DFT results

## In$_5$NP$_3$As (space group Imm2, orthorhombic), (010) surface plane, 4.1 Å thick layer
r²SCAN results
surface energy: 0.56 J/m2

## zinc metastannate (space group C2/m, monoclinic)
MACE-MPA-0 (machine-learned potential) results
remark: without LO-TO splitting
top optical phonon: 642 cm-1

## ordered Sn$_{0.5}$Ge$_{0.5}$Se$_2$ (space group C2/m, monoclinic), freestanding sheet, 2 ML
PBE+D3(BJ) results
remark: doubtful: the gap is so narrow that the bands may be crossed or inverted
calculated band gap: 0.14 eV

## InGaAsBi (space group Pmm2, orthorhombic)
LDA results
density of states within about 0.4 eV of the Fermi level: 0.152 states/eV per atom

## ordered Sn$_{0.5}$Si$_{0.25}$Ge$_{0.25}$C (space group P$\bar{4}$m2, tetragonal), neutral germanium antisite on the silicon site (GeSi), 32-atom cell, μ$_i$ = μ$_i$(pure element)
PBEsol results
defect formation energy: 1.07 eV

## Al4In2Te3Se3, sheet
PBE results
remark: doubtful: it includes the strain energy of another functional's geometry
energy of formation: -0.49 eV/atom

## ScInGa$_2$O$_6$ (space group Cm, monoclinic)
PBEsol results
remark: doubtful
hole mass (harmonic mean over directions): 1.924 m_e

## SbOBr$_3$ (space group C2/m, monoclinic)
rev-vdW-DF2 results
remark: doubtful: the average over energy may be far from the value at the Fermi level itself, and can even change the other way
density of states within about 0.4 eV of the Fermi level: 0.422 states/eV per atom

## alpha-SnS (space group Pnma), sheet, 1 layer
rVV10 results
cleavage energy: 0.55 J/m2

## ordered Pt$_2$Ge$_{0.5}$Si$_{0.5}$ (space group C2/m, monoclinic), neutral platinum antisite on the germanium site (PtGe), calculated in a cell of 24 atoms
r²SCAN results
density of states within about 0.4 eV of the Fermi level: 0.366 states/eV per atom

## HfNi5 (space group F-43m)
PBE results
lattice constant a: 6.678 Å
lab value: a = 6.69 Å (fcc)

## ordered Bi$_2$S$_{1.5}$Te$_{1.5}$ (space group Cm, monoclinic), (010) surface plane, 6.3 Å thick layer
r²SCAN results
remark: doubtful: the cell's symmetry or starting geometry may have kept it from a lower structure
electron affinity: 4.27 eV

## AsPTe3 (space group C2/m)
r²SCAN+D3(BJ) results
mean electron mass: 0.13 m_e

## MgCdZn$_4$O$_6$ (space group P3m1, trigonal)
SevenNet-l3i5 (machine-learned potential) results
bulk modulus: 120 GPa

## ordered GaP$_{0.5}$As$_{0.5}$ (space group Pmn2$_1$, orthorhombic), (100) surface plane, 4.0 Å thick layer
MS2 results
remark: doubtful: it includes the strain energy of another functional's geometry
surface energy: 0.58 J/m2

## ZrGeTe$_4$ (space group Cmc2$_1$, orthorhombic)
r²SCAN results
lattice constant a: 4.034 Å
lattice constant b: 16.77 Å
lattice constant c: 11.15 Å
density: 5.934 g/cm³
mean distance to the nearest neighbour: 2.739 Å
shortest distance between two atoms: 2.694 Å
lab value: a = 3.986, b = 15.95, c = 11.021 Å (orthorhombic layered, single crystal XRD, on the paper's own axes)